Computed values

DFT-LDA gives AuCu2 (space group Immm) a volume per atom of 13 A^3/atom. WC predicts that monoclinic K2RbCsCl4 (space group P2/m) has a volume per atom of 34 A^3/atom. DFT (PBEsol) predicts that LT-PtTiGe (3 GPa) has a volume per atom of 17 A^3/atom. r²SCAN+rVV10 gives orthorhombic Mg2GeZnO4 (space group Pmm2) a volume per atom of 11 A^3/atom. DFT-LDA predicts that rhombohedral Cd3MgS2Se2 (space group R3m) (6 GPa) has a volume per atom of 23 A^3/atom. r2SCAN meta-GGA predicts that monoclinic Ag4Ge2S4TeSe (space group Cm) has a volume per atom of 24 A^3/atom. HSE06 hybrid DFT predicts that monoclinic BiLaRb2Te4 (space group P2/m) has a volume per atom of 40 A^3/atom. HSE06 hybrid DFT predicts that triclinic GaAlBeTe3Se (space group P1) has a volume per atom of 27 A^3/atom. PBEsol+D3(BJ) gives BaMgZnGa2 (space group I-4m2) a volume per atom of 22 A^3/atom. HSE06 hybrid DFT predicts that orthorhombic silicon carbide (space group Imm2) (4 GPa) has a volume per atom of 11 A^3/atom. In experiments on SiC (R3m) at ambient pressure, the volume is 10.33 Å³/atom (diffraction). GFN1-xTB (tight binding) gives Pt (space group Fm-3m) (+2% uniaxial strain along [111]) a volume per atom of 17 A^3/atom. In experiments on unstrained Pt (Fm-3m), the volume is 15.09 Å³/atom (diffraction). r2SCAN meta-GGA predicts that L10 PtV has a volume per atom of 14 A^3/atom. Measurements on it find a volume of 14.08 Å³/atom (diffraction). revPBE0+SOC gives MgHfF6 (space group R-3) a volume per atom of 16 A^3/atom. HISS+SOC predicts that rhombohedral PdSr (space group R-3m) has a volume per atom of 35 A^3/atom. PET-MAD-S 1.6 (machine-learned potential) gives Ca2AuZn3 (space group R-3m) a volume per atom of 20 A^3/atom. r2SCAN meta-GGA gives CaAg2S4 (space group I41/a) a volume per atom of 21 A^3/atom. DFT-LDA gives MgLaCuP2 (space group P3m1) a volume per atom of 20 A^3/atom. DFT (PBEsol) gives tetragonal GaMn2V (space group P4/mmm) (remark: doubtful) a volume per atom of 12 A^3/atom. Measurements on GaMn2V (Fm-3m) find a volume of 14.15 Å³/atom (diffraction). DFT (PBEsol) gives trigonal Zn3HgCa2O6 (space group P3m1) a volume per atom of 14 A^3/atom. r²SCAN+D4 predicts that In4BiSb2Se (space group I-42m) (+2% biaxial strain in the (100) plane) has a volume per atom of 36 A^3/atom. DFT-LDA predicts that tetragonal Ga2CS (space group I-42d) has a volume per atom of 16 A^3/atom. r²SCAN+D3(BJ) gives tetragonal BiAuSr (space group I4_1md) a volume per atom of 30 A^3/atom. Measurements on BiAuSr (P63/mmc) find a volume of 28.80 Å³/atom (diffraction). r2SCAN meta-GGA predicts that monoclinic Sn3Si2Ge4C3 (space group Cm) has a volume per atom of 19 A^3/atom. HSEsol gives hexagonal GaZnSr (space group P6_3/mmc) (remark: doubtful: it relaxed to a cell whose proportions differ from the given one's by over 8%) a volume per atom of 24 A^3/atom. PET-OMat-S (machine-learned potential) gives tetragonal AlCo2Si (space group P4/mmm) a volume per atom of 11 A^3/atom. DFT (PBEsol) predicts that cubic OsYNaH6 (space group F-43m) has a volume per atom of 9 A^3/atom. HSE06 hybrid DFT predicts that rhombohedral zinc hexafluorozirconate (space group R-3) has a volume per atom of 16 A^3/atom. r2SCAN meta-GGA predicts that hexagonal diamond silicon (space group P6_3/mmc) has a volume per atom of 20 A^3/atom. When Si (Fd-3m) is measured, the volume is 20.02 Å³/atom (298 K, diffraction). DFT (PBEsol) predicts that rhombohedral Al2InBP4 (space group R3m) (8 GPa) has a volume per atom of 18 A^3/atom. HSE06 hybrid DFT predicts that tetragonal Bi5In2Ga3 (space group I-4m2) ((100)-plane biaxial strain: +1.6%) has a volume per atom of 35 A^3/atom. r2SCAN meta-GGA gives orthorhombic RuNb3CN2 (space group Imm2) a volume per atom of 12 A^3/atom. DFT (PBEsol) predicts that Na2AgSb (space group Cmcm) has a volume per atom of 26 A^3/atom. Experimentally, it has a volume of 26.50 Å³/atom (diffraction).